| formula | symmetry | system | functional | remark | result | experiment |
|---|---|---|---|---|---|---|
| fluorite-type chromium dioxide | - | - | MACE-MPA-0 (machine-learned potential) | - | energy difference ΔE vs. the rutile-type polymorph 279.4 meV/atom | - |
| ordered WS1.5Se0.5 | - | two-dimensional crystal, +3% biaxial strain in its plane | HSE | doubtful | E_vac − E_CBM 3.84 eV | - |
| ZrTiO4 | P21/m | at 5 GPa | GGA-PBEsol | - | cell parameter a 6.174 Å; b-axis lattice constant 3.631 Å; crystal density 5.349 g/cc; average nearest-neighbor distance 1.901 Å; minimum first-shell distance around Zr 1.969 Å; volume change -7.457 % | ZrTiO4 (orthorhombic, Pbcn) at ambient pressure: density = 5.15 g/cm³ (theoretical density from unit cell) |
| Ba2SnPbO6 | Fm-3m | - | HSE | - | calculated band gap Eg 0.31 eV | - |
| BaTaO3 | Pm-3m | -1% biaxial strain in the (001) plane | GGA-PBEsol | - | average volume per atom 13.4 Å3/atom | - |
| WSiO4 | No. 123 | at 5 GPa | GGA-PBEsol | - | density of states N(E) averaged over approximately EF ± 0.2 eV 0.503 states/eV per atom | - |
| ordered Sn0.25Si0.75O2 | No. 47 | - | MACE-MPA-0 (machine-learned potential) | without LO-TO splitting | top zone-centre optical mode 940 cm-1 | - |
| VSiC2 | No. 156 | - | PET-MAD-S 1.6 (machine-learned potential) | without LO-TO splitting | top zone-centre optical mode 822 cm-1 | - |
| ideal beta-cristobalite germanium dioxide | - | at 1.5 GPa | WC | - | calculated band gap Eg 2.57 eV | GeO2 (rutile, P42/mnm) at ambient pressure: band gap = 4.68 eV (10 K, optical absorption) |
| anatase hafnium oxide | No. 141 | - | optB88-vdW | - | heat of formation -3.91 eV/atom | HfO2 (monoclinic, P21/c): formation enthalpy = -1117.6 kJ/mol, or -3.861 eV/atom (298 K, combustion calorimetry) |
| CuAlI4 | - | two-dimensional crystal, +0.5% biaxial strain in its plane | GLLB-SC | - | effective mass of electrons 0.56 m_e | - |
| HS | No. 92 | - | DFT-LDA | - | average volume per atom 13.4 Å3/atom | - |